{"compound": "Hf3SnSe8", "system": "two-dimensional structure", "method": "PBE", "remark": "doubtful: it includes the strain energy of another functional's geometry", "mixing energy relative to isostructural SnSe2 and HfSe2 sheets [meV atom⁻¹]": 35.54}
{"compound": "NaCrS2", "space_group": "P-3m1", "method": "PBEsol", "largest single-site spin moment (m_max) [μB]": 2.715, "experimental value": "NaCrS2 (O3-type layered, rhombohedral, R-3m): ordered moment = 3 μB (for Cr, quoted experimental value)"}